K$_2$Na$_2$PdSe$_4$ [Cmmm]
functional: HSE06
calculated direct gap E$_g$^dir: 1.36 eV

CsMgI3 [Pm-3m]
functional: HSE06
calculated direct gap E$_g$^dir: 2.56 eV
experimental value: CsMgI3 (CsNiCl3 type, P63/mmc): band gap = 4.8 eV (approximate value)

Li$_2$VTe$_2$O$_9$ [P$\bar{1}$]
functional: r2SCAN+U
calculated direct gap E$_g$^dir: 1.67 eV

In$_2$SbAs [Pmc2$_1$]
functional: HSE06+D3
calculated direct gap E$_g$^dir: 0.41 eV
mass density: 5.85 g cm⁻³
energy above the lowest-energy combination of other phases: 24 meV per atom
experimental value: InAs0.50Sb0.50 (alloy, zinc blende, F-43m): band gap = 0.11 eV (film, 5 K, magneto-infrared transmission)

Mg$_2$Cd$_3$S$_5$ [I$\bar{4}$m2]
functional: HSE06
calculated direct gap E$_g$^dir: 2.92 eV

Li$_3$Ni$_2$RuO$_6$ [C2/m]
functional: HSE06
calculated direct gap E$_g$^dir: 2.25 eV
mass density: 5.15 g cm⁻³
energy above the lowest-energy combination of other phases: -2 meV per atom

KNa$_2$Cu$_3$P$_2$ [R$\bar{3}$m]
functional: HSEsol
calculated direct gap E$_g$^dir: 1.36 eV
mass density: 3.61 g cm⁻³
energy above the lowest-energy combination of other phases: -28 meV per atom

red lead [P$\bar{1}$]
functional: r2SCAN+rVV10
calculated direct gap E$_g$^dir: 1.77 eV

TlBa$_2$TaO$_6$ [Fm$\bar{3}$m]
functional: HSE06
calculated direct gap E$_g$^dir: 4.19 eV

Rb$_2$NiP$_2$ [Cmcm]
functional: HSE06
calculated direct gap E$_g$^dir: 2.00 eV

BiOsS [P21/c]
functional: HSE06
calculated direct gap E$_g$^dir: 1.46 eV

Ba9Hf7O21(OH)4 [P1]
functional: HSE06
calculated direct gap E$_g$^dir: 5.13 eV
mass density: 7.56 g cm⁻³
energy above the lowest-energy combination of other phases: 17 meV per atom